Simulation summary

Q: What does DFT (LDA) give for rhombohedral Ru4GeSi3 in R3, rhombohedral (under biaxial strain of -2% in the (0001) plane) (remark: doubtful: the gap is so narrow that the bands may be crossed or inverted)?
A: The theoretical minimum direct band gap is 0.194 eV.

Q: What does B3LYP give for Mg2Zn3S3Se2 in R3m?
A: The theoretical minimum direct band gap is 3.385 eV.

Q: What does HSE06@PBE give for Mg3Zn2CdS3Se3 in P31m?
A: The theoretical minimum direct band gap is 2.826 eV.

Task: estimate the HSE06@PBE result for cubic ZnO in F-43m, cubic (-1.5% uniaxial strain parallel to [111]).
Answer: theoretical minimum direct band gap 2.427 eV
Experimentally, unstrained ZnO (zinc blende, F-43m) has a band gap of 3.27 eV.

Task: estimate the DFT (LDA) result for Mg3Cd3Zn2S8 in C2/m.
Answer: theoretical minimum direct band gap 0.806 eV

Q: What does DFT (LDA) give for beta-GaSe in P63/mmc?
A: The theoretical minimum direct band gap is 0.611 eV.
Experiment gives GaSe (P63/mmc) a smallest direct gap of 1.97 eV (powder, diffuse reflectance).

Q: What does TPSS give for a nanosheet of AuBr (uniaxial strain of +6% in the sheet plane, transverse to the shortest primitive vector, no Poisson relaxation)?
A: The theoretical minimum direct band gap is 2.261 eV.

Q: What does GFN1-xTB (tight binding) give for a nanosheet of Mo2SeS3?
A: The theoretical minimum direct band gap is 1.397 eV.

Task: estimate the HSE06+D3(BJ) result for cubic Rb2PdI6 in Fm-3m, cubic (+3% axial strain along [111] at fixed cross-section).
Answer: theoretical minimum direct band gap 0.492 eV

Q: What does PBEsol0 give for cubic HfO2?
A: The theoretical minimum direct band gap is 5.976 eV.
Experiment gives HfO2 (phase not stated) a smallest direct gap of 5.9 eV.

Q: What does DFT-PBE give for a nanosheet of PbS?
A: The theoretical minimum direct band gap is 2.179 eV.

Q: What does HSE03 give for rutile ZnF2 in P4_2/mnm, tetragonal?
A: The theoretical minimum direct band gap is 5.766 eV.
Experiment gives it a band gap of 7.0 eV.

Task: estimate the B3LYP result for zincblende CdTe (under biaxial strain of +1% in the (111) plane).
Answer: theoretical minimum direct band gap 1.558 eV
Experimentally, unstrained CdTe (cubic, F-43m) has a band gap of 1.45 eV.

Task: estimate the PBE0 result for trigonal Ga3AlAs4 in P3m1, trigonal (+3.6% axial strain along [0001] at fixed cross-section).
Answer: theoretical minimum direct band gap 1.689 eV
In the lab, Ga0.75Al0.25As (alloy, F-43m) shows a band gap of 1.81 eV (film, 300 K, direct, reflectivity).

Q: What does HSEsol give for a nanosheet of SiSSe (with the lattice vectors of GeSSe)?
A: The theoretical minimum direct band gap is 2.125 eV.

Q: What does PBE0@PBE give for cubic Cs2NaAlF6 in Fm-3m, cubic?
A: The theoretical minimum direct band gap is 10.12 eV.

Task: estimate the DFT (r2SCAN) result for tetragonal Sr2IrVO6 in I4/m, tetragonal (+3% biaxial (110) strain at constant perpendicular cell length).
Answer: theoretical minimum direct band gap 0.417 eV

Q: What does DFT (r2SCAN) give for hexagonal CsTaS3 in P6_3mc, hexagonal (with the lattice vectors of CsTaSe3)?
A: The theoretical minimum direct band gap is 0.933 eV.

Q: What does DFT-PBE give for rhombohedral PbMg3S4 in R3m, rhombohedral (at a pressure of 3 GPa)?
A: The theoretical minimum direct band gap is 1.695 eV.

Q: What does hybrid DFT (HSE06) give for tetragonal Li2CdSiTe4 in I-4, tetragonal (strained +2.25% in shear between [100] and [001])?
A: The theoretical minimum direct band gap is 2.513 eV.

Q: What does DFT (r2SCAN) give for a nanosheet of W2S3Se (uniaxially strained in-plane by +1%, normal to a shortest lattice vector)?
A: The theoretical minimum direct band gap is 1.938 eV.

Task: estimate the GW (G0W0@PBE) result for trigonal In2AlN3 in P-3m1, trigonal (at a pressure of 2 GPa).
Answer: theoretical minimum direct band gap 1.670 eV

Task: estimate the PBE+D3(BJ) result for trigonal CuSbPCl in P3m1, trigonal (under biaxial strain of -0.75% in the (0001) plane).
Answer: theoretical minimum direct band gap 0.790 eV

Q: What does HSEsol give for cubic K2CuSbCl6 in Fm-3m, cubic?
A: The theoretical minimum direct band gap is 2.904 eV.